First-principles data

| Formula | Symmetry | Case | Method | Remark | Computed lowest direct band-gap energy E$_{dir}$ [eV] | experiment |
|---|---|---|---|---|---|---|
| rock-salt BaS | Fm-3m | at 1 GPa | DFT-LDA | - | 1.934 | BaS (NaCl structure, Fm-3m) at ambient pressure: smallest direct gap = 3.94 eV (2 K, at X) |
| BaF2 | Fm-3m | on the lattice of SrF2 | HSE06@PBE | - | 9.588 | unstrained BaF2 (fluorite, Fm-3m): smallest direct gap = 11.0 eV (single crystal, Γ15-Γ1 interband transition, above exciton peak, reflection spectra) |
| W$_{3}$MoSe$_{5}$Te$_{3}$ | #156 | - | PBE0@PBE | doubtful: the step to a band edge, which was taken from another method's bands, may not hold here | 1.480 | - |
| LaY5O9 | Cm | +0.8% biaxial strain in the (001) plane | HSE06@PBE | - | 5.742 | - |
| Cd2ZnTe3 | Imm2 | -1% biaxial strain in the (010) plane | HSE06@PBE | - | 1.594 | - |
| Pb$_{2}$ZrTiO$_{6}$ | #87 | (001) in-plane biaxial strain of -0.8% | DFT (PBEsol) | - | 2.158 | - |
| wurtzite AlP | P63mc | - | DFT (PBEsol) | - | 2.314 | AlP (zincblende, F-43m): smallest direct gap = 3.63 eV (at zone centre, extrapolated to 0 K) |
| Zr$_{2}$TiSiO$_{8}$ | #119 | (001) in-plane biaxial strain of -1% | B3LYP | - | 5.446 | - |
| SrMg$_{2}$Sb$_{2}$ | #164 | - | rev-vdW-DF2 | - | 1.535 | - |
| In$_{2}$GaAlN$_{4}$ | #82 | applied [100]–[001] shear of +4.5% | PBE+D3(BJ) | - | 0.819 | - |
| TaVNb$_{2}$O$_{10}$ | #8 | at p = 10 GPa | rSCAN | - | 1.941 | - |
| AsTaO4 | Cmmm | on the lattice of SbTaO4 | DFT-LDA | - | 1.533 | - |
| PbMgSSe | P3m1 | - | DFT (PBE) | - | 1.184 | - |
| ordered Mg$_{0.2}$Cd$_{0.8}$S | #160 | - | DFT (PBE) | - | 1.300 | - |
| HfSi$_{2}$N$_{4}$ | #6 | - | HSE06@PBE | - | 3.630 | - |
| SnGeSe2 | Pmc21 | +1% biaxial strain in the (001) plane, other dimensions held | HSE06@PBE | - | 1.404 | - |
| ordered ZnSe$_{0.5}$Te$_{0.5}$ | #160 | +1% uniaxial deformation along [0001] | PBE0@PBE | - | 2.063 | unstrained ZnSe0.5Te0.5 (alloy, F-43m): band gap = 2.12 eV |
| MgGa$_{2}$SiO$_{6}$ | #187 | at p = 3 GPa | GW (G0W0@PBEsol) | - | 2.434 | - |
| GeS$_{2}$ | #72 | (001) in-plane biaxial strain of -1.2% | rVV10 | - | 1.662 | - |
| ordered Si$_{0.5}$Ge$_{0.5}$ | #166 | - | r2SCAN meta-GGA | - | 0.816 | - |
| LaScO$_{3}$ | #167 | at p = 6 GPa | vdW-DF-cx | - | 4.128 | LaScO3 (Pnma) at ambient pressure: band gap = 6.0 eV (onset of optical conductivity) |
| SrAl2TiO6 | R32 | - | DFT (PBEsol) | - | 2.013 | - |
| ordered Si$_{0.875}$Ge$_{0.125}$ | #215 | (001) in-plane biaxial strain of +1.2% | HSE06@PBE | - | 0.865 | - |
| Ba$_{2}$HfTiO$_{6}$ | #123 | at p = 8 GPa | AM05 | - | 2.422 | - |